Simulation summary

Within PBE+D3(BJ), InS in P6<sub>3</sub>/mmc, No. 194 is found to have a volume of 26.4 Å³ per atom. When InS (Pnnm) is measured, the volume is 23.29 Å³/atom (diffraction).
GaAlP2 in P3m1 (+2.4% biaxial strain in the (11-20) plane) was studied in SevenNet-l3i5 (machine-learned potential), where its volume equals 21.5 Å³ per atom.